First-principles data

compound & symmetry & system & functional & remark & result & expt. \\
\hline
indium monoiodide & No. 63 & - & AM05 & - & energy of formation -0.41 eV/atom & formation enthalpy = -116 kJ/mol (298 K) \\
hexagonal gallium mononitride & - & - & DFT-r2SCAN & - & isotropic shear modulus 114 GPa; isotropic Young's modulus 287 GPa; isotropic Poisson's ratio 0.257; elastic constant C11 363 GPa; elastic constant C12 133 GPa; elastic constant C13 95.0 GPa & shear modulus = 121 GPa (wurtzite, single crystal, indentation), Young's modulus = 320 GPa, Poisson's ratio = 0.255 (isotropic average of measured elastic constants), C11 = 390 GPa (298 K), C12 = 145 GPa (wurtzite), C13 = 103.7 GPa (wurtzite, 0 K, antenna-transmission acoustic resonance) \\
nickel & No. 225 & - & r²SCAN+D3 & - & bulk modulus 229 GPa & bulk modulus = 190 GPa (fcc) \\
LaPO4 & P21/c & - & revTPSS & - & lattice constant a 6.495 Å; lattice constant b 7.106 Å; lattice constant c 8.298 Å; cell angle β 126.31 degrees & a = 6.839, b = 7.075, c = 6.508 Å (monazite, P21/n setting, powder XRD, on the paper's own axes) \\
bertrandite (Be$_{4}$Si$_{2}$O$_{7}$(OH)$_{2}$) & - & - & r²SCAN+rVV10 & - & elastic constant C33 242 GPa; elastic constant C44 97.6 GPa; elastic constant C66 64.8 GPa & - \\
BaTiSi3O9 & P-6c2 & - & B3LYP & - & energy of formation -3.21 eV/atom & - \\
BaLa$_{2}$In$_{2}$S$_{7}$ & No. 55 & - & revTPSS & - & lattice constant a 11.623 Å; lattice constant b 12.364 Å; lattice constant c 4.088 Å & - \\
Rb$_{3}$Ta$_{2}$AsS$_{11}$ & No. 9 & - & DFT-HSE06 & - & volume 28.1 Å³/atom & volume = 25.67 Å³/atom (100 K, diffraction) \\
braunite Mn$_{7}$SiO$_{12}$ & - & - & HSE06+D3 & D3 may have made this false & volume 10.2 Å³/atom & volume = 10.33 Å³/atom (diffraction) \\
cobalt thiophosphate & No. 12 & - & PBE0 & - & lattice constant a 5.929 Å; lattice constant b 10.281 Å; lattice constant c 7.483 Å; cell angle β 106.01 degrees & a = 5.901 Å (on the paper's own axes) \\
hexagonal manganese monoarsenide & - & - & DFT-r2SCAN & - & spin moment of Mn 3.74 μB & ordered moment = 3.5 μB (NiAs type, powder, for Mn, 130 K, magnetic form factor extrapolated to zero scattering vector, neutron diffraction) \\
YVO4 & I41/amd & - & DFT (LDA) & - & electronic permittivity 4.35 & - \\
alpha-zirconium & - & - & r²SCANh & - & bulk modulus 98 GPa & bulk modulus = 89 GPa \\
scheelite-type europium(II) tungstate & - & - & r²SCAN, corrected for spin-orbit coupling & - & energy of formation -2.85 eV/atom & - \\
spinel zinc iron oxide & No. 227 & - & DFT-r2SCAN & - & energy of formation -1.65 eV/atom & formation enthalpy = -1.733 eV/atom (298 K) \\
L12-ordered Mn$_{3}$Ir & - & - & vdW-DF2 & - & volume 13.5 Å³/atom & - \\
Ga$_{4}$SnSe$_{7}$ & No. 7 & - & r²SCAN+D3 & D3 may have made this false & lattice constant a 7.601 Å; lattice constant b 6.679 Å; lattice constant c 13.056 Å; cell angle β 106.57 degrees & a = 7.577, b = 6.666, c = 13.023 Å (293 K, X-ray diffraction, on the paper's own axes) \\
alpha-zirconium tungstate & - & - & DFT-PBEsol & - & isotropic shear modulus 30.4 GPa; isotropic Young's modulus 82.7 GPa; isotropic Poisson's ratio 0.359; elastic constant C11 150 GPa; elastic constant C12 71.7 GPa; elastic constant C13 71.7 GPa & C11 = 128.4 GPa (alpha, cubic, 300 K, resonant ultrasound), C12 = 75.5 GPa (0 K, resonant ultrasound) \\
CsYHgSe$_{3}$ & No. 63 & - & DFT-PBE & - & lattice constant a 4.302 Å; lattice constant b 16.385 Å; lattice constant c 11.161 Å & a = 4.223, b = 15.839, c = 10.997 Å (153 K, diffraction, on the paper's own axes) \\
stibnite (diantimony trisulfide) & - & - & PBE+D3 & - & volume 23.5 Å³/atom & volume = 24.37 Å³/atom (diffraction) \\
Ni2TiIn & Fm-3m & - & HSE06+D3 & - & energy of formation -0.45 eV/atom & formation enthalpy = -114 kJ/mol (298 K, direct reaction calorimetry) \\
KV$_{4}$O$_{10}$ & No. 63 & - & DFT-r2SCAN & - & spin moment of V 0.24 μB & - \\
perovskite barium zirconium trisulfide & - & - & revPBE & - & electronic permittivity 9.18 & - \\
Pb$_{3}$Bi(PO$_{4}$)$_{3}$ & No. 9 & - & DFT-r2SCAN & - & calculated least direct gap 4.33 eV & - \\
cobalt triantimonide & No. 204 & - & vdW-DF3-opt2 & - & volume 23.3 Å³/atom & volume = 23.69 Å³/atom (diffraction) \\
rock-salt RbCl & Fm-3m & on the r2SCAN+rVV10 structure & G₀W₀@HSE06 & - & calculated band gap 8.57 eV & band gap = 8.2 eV (rocksalt, 80 K, direct, Γ15(3/2)-Γ1 interband threshold, optical absorption) \\
tetragonal thallium monoselenide & - & - & revPBE & - & lattice constant a 8.463 Å; lattice constant c 7.259 Å & a = 8.04, c = 7.01 Å (TlSe type) \\
chalcopyrite ZnSnP2 & I-42d & - & r²SCAN0 & - & lattice constant a 5.639 Å; lattice constant c 11.280 Å & a = 5.65, c = 11.3 Å \\
wurtzite AlN & P63mc & - & vdW-DF-cx & - & volume 10.5 Å³/atom & volume = 10.43 Å³/atom (diffraction) \\
RuIn$_{3}$ & No. 136 & - & DFT-HSE06 & - & Debye temperature 309 K & Debye temperature = 258 K (single crystal, calorimetric, specific heat) \\
perovskite KNiF3 & Pm-3m & - & DFT-PBE & - & lattice constant a 4.060 Å & a = 4.012 Å (perovskite, cubic or pseudocubic cell) \\
cubic perovskite caesium calcium chloride & No. 221 & geometry from r2SCAN plus rVV10 nonlocal correlation & G₀W₀@r²SCAN & - & calculated band gap 8.54 eV & - \\